Formula & Space group & System & Functional & Remark & Result & experimental value \\
\hline
Ta$_6$WPt & I4/mmm, No. 139 & - & hybrid DFT (HSE06) & - & stiffness matrix element C33 293.7 GPa; stiffness matrix element C44 120.6 GPa; ν$_H$ 0.322; longitudinal wave velocity of the polycrystalline aggregate 4.538 km s⁻¹; v$_t$ (polycrystal) 2.327 km s⁻¹; Debye temperature from elastic wave velocities 300.1 K & - \\
Cd$_3$HgS$_2$Se$_2$ & R3m, No. 160 & - & DFT-PBEsol & - & VRH shear modulus G 16.04 GPa; Hill-averaged Young's modulus 43.93 GPa; stiffness matrix element C11 83.01 GPa; stiffness matrix element C12 44.92 GPa; stiffness matrix element C13 39.87 GPa & - \\
CaZnSi & P6$_3$/mmc, No. 194 & - & LDA (VWN) & - & near-Fermi-level density of states (DOS, window half-width ≈ 0.2 eV) 0.249 states/eV per atom & - \\
LiZn$_2$ScSe$_4$ & I$\bar{4}$2m, No. 121 & - & vdW-DF3-opt2 & - & theoretical direct band gap 2.097 eV & - \\
Au$_2$Ag$_3$In & P$\bar{6}$m2, No. 187 & - & DFT (r2SCAN) & - & formation energy 0.0 eV atom⁻¹ & - \\
InAlS$_3$ & R3c, No. 161 & - & PET-OMAD-S (machine-learned potential) & - & VRH shear modulus G 38.96 GPa; Hill-averaged Young's modulus 101.5 GPa; stiffness matrix element C11 149.3 GPa; stiffness matrix element C12 69.78 GPa; stiffness matrix element C13 51.82 GPa; stiffness matrix element C33 132.1 GPa & - \\
Zr$_3$N$_2$ & R$\bar{3}$m, No. 166 & under 3 GPa & hybrid DFT (HSE06) & - & cell volume per atom 14 Å³ per atom & - \\
Fr$_2$SnCl$_4$ & I4/mmm, No. 139 & - & PET-MAD-S 1.6 (machine-learned potential) & - & cell volume per atom 38 Å³ per atom & - \\
epsilon-iron & - & biaxial ε$_∥$ = +0.75%, (11$\bar{2}$0) plane & PET-OMat-S (machine-learned potential) & - & cell volume per atom 10 Å³ per atom & unstrained Fe (Im-3m): volume = 11.84 Å³/atom (diffraction) \\
In2AlSbAs2 & P3m1 & - & DFT-PBEsol & - & stiffness matrix element C44 22.40 GPa; ν$_H$ 0.299; Vickers hardness H$_V$ from an empirical formula 3.774 GPa; longitudinal wave velocity of the polycrystalline aggregate 4.107 km s⁻¹; v$_t$ (polycrystal) 2.201 km s⁻¹; Debye temperature from elastic wave velocities 240.0 K & - \\
B1 magnesium telluride & - & - & r2SCAN+rVV10 & - & cell volume per atom 26 Å³ per atom & MgTe (P63mc): volume = 32.42 Å³/atom (diffraction) \\
Nb$_4$VRu & P4/mmm, No. 123 & - & DFT-PBEsol & without LO-TO splitting & highest optical phonon frequency at Γ 273 cm⁻¹ & - \\
HfWCu & P4/nmm, No. 129 & - & DFT (r2SCAN) & without LO-TO splitting & highest optical phonon frequency at Γ 216 cm⁻¹ & - \\
wurtzite boron arsenide & P6$_3$mc, No. 186 & under 4 GPa & DFT-PBEsol & - & static ε$_r$ 10 & - \\
VFeCoGa & F-43m & +1.6% biaxial strain in the (001) plane, other dimensions held & DFT (r2SCAN) & doubtful; without LO-TO splitting & highest optical phonon frequency at Γ 245 cm⁻¹ & - \\
MgCd$_2$BeTe$_4$ & Pm, No. 6 & - & DFT (r2SCAN) & without LO-TO splitting & highest optical phonon frequency at Γ 415 cm⁻¹ & - \\
BaRh$_3$Ge$_2$ & P6/mmm, No. 191 & - & SOGGA & doubtful: the k-mesh, or the interpolation on it, may be too coarse & near-Fermi-level density of states (DOS, window half-width ≈ 0.2 eV) 0.263 states/eV per atom & - \\
Sc$_2$SiGeO$_7$ & Cm, No. 8 & (001) biaxial strain, ε$_∥$ = -2.25%, ε$_⊥$ = 0 & hybrid DFT (HSE06) & - & theoretical E$_{gap}$ 6.7 eV & - \\
BaTeF$_6$ & Fm$\bar{3}$m, No. 225 & - & hybrid DFT (HSE06) & - & theoretical direct band gap 5.670 eV & - \\
Hf$_3$W$_2$ & R$\bar{3}$m, No. 166 & in the unit cell of Ta$_3$W$_2$ & DFT (r2SCAN) & without LO-TO splitting & highest optical phonon frequency at Γ 200 cm⁻¹ & - \\
LiZnP & F-43m & - & hybrid DFT (HSE06) & - & theoretical direct band gap 2.611 eV & - \\
Ti2Sn3S10 & P-3m1 & - & r2SCAN+D3(BJ) & - & formation energy -1.0 eV atom⁻¹ & - \\
MgHgZn2S4 & R3m & -1.2% biaxial strain in the (0001) plane & DFT (LDA) & - & E(ε) − E(0) 2.364 meV atom⁻¹; mean in-plane stress σ$_∥$ (positive = tensile) -1.521 GPa & - \\
TaSi$_3$Ge$_4$ & R3m, No. 160 & - & hybrid DFT (HSE06) & - & near-Fermi-level density of states (DOS, window half-width ≈ 0.2 eV) 0.368 states/eV per atom & - \\
Mg2CoZn2Cu & C2/m & - & PBEsol+DMFT & - & theoretical E$_{gap}$ 0.0 eV & - \\
Y2AlC & R-3m & - & r2SCAN+SOC & - & near-Fermi-level density of states (DOS, window half-width ≈ 0.2 eV) 0.623 states/eV per atom; mean Fermi speed 3.358 10⁵ m/s & - \\
Cr3Si-type Mo$_3$Sn & - & biaxial ε$_∥$ = -1.6%, (110) plane & DFT (r2SCAN) & - & theoretical E$_{gap}$ 0.0 eV & - \\
NbAu & Pmma, No. 51 & - & DFT-PBEsol & - & cell volume per atom 17 Å³ per atom & - \\
As$_3$P & P$\bar{1}$, No. 2 & - & r2SCAN+rVV10 & - & cell volume per atom 23 Å³ per atom & - \\
YZnGa & P6$_3$mc, No. 186 & under 8 GPa & DFT-PBEsol & - & cell volume per atom 18 Å³ per atom & - \\
W$_2$Ga & Fmmm, No. 69 & - & hybrid DFT (HSE06) & - & theoretical E$_{gap}$ 0.0 eV & - \\
YCo$_3$B$_2$ & P6/mmm, No. 191 & under 15 GPa & WC & - & theoretical E$_{gap}$ 0.0 eV & YCo3B2 (P6/mmm) at ambient pressure: band gap = 0 eV (a metal, no gap) \\